crystal & space group & system & lab value & method & remark & result \\
\hline
B3 AlP & - & +2% uniaxial strain parallel to [111] & - & PET-OMAD-S (machine-learned potential) & - & ΔE vs. the undeformed cell 3.494 meV/atom; uniaxial tensile stress (negative in compression) 2.738 GPa \\
alpha-CsCl & #221 & P = 3 GPa & CsCl (Pm-3m) at ambient pressure: band gap = 8.3 eV & HSE06 & - & theoretical E$_g$ (direct) 6.409 eV \\
InBN$_2$ & #115 & (001)-plane biaxial strain: -3% & - & PBEsol & - & out-of-plane strain normal to (001) 2.101 % \\
ZnCSe$_3$ & #167 & - & - & r2SCAN & - & heat of formation 0.2 eV/atom \\
WSiC$_2$ & #115 & - & - & LDA & - & heat of formation 0.3 eV/atom \\
α-Sc & - & - & volume = 24.97 Å³/atom (diffraction) & r2SCAN & - & average volume per atom 25 Å³/atom \\
aluminum arsenide AlAs & - & - & smallest direct gap = 3.13 eV & PBE & - & theoretical E$_g$ (direct) 1.949 eV \\
spinel MgAl$_2$Se$_4$ & - & - & - & r2SCAN & - & heat of formation -1.1 eV/atom \\
barium magnesium sulfide BaMgS$_2$ & #123 & - & - & PBEsol & - & average volume per atom 26 Å³/atom \\
TiMoAlC & P63mc & - & - & LDA & doubtful: it includes the strain energy of another functional's geometry & heat of formation -0.6 eV/atom \\
NiRuAl$_2$ intermetallic & #123 & - & - & PBEsol & - & heat of formation -0.7 eV/atom \\
A15 Nb$_3$Ga & - & - & a = 5.165 Å (A15) & r2SCAN & - & ρ$_{calc}$ 8.415 g/cm³; average nearest-neighbor distance 2.657 Å; a-axis length 5.162 Å; ⟨d$_{NN}$⟩ (Nb site, 14-fold coordination) 2.999 Å \\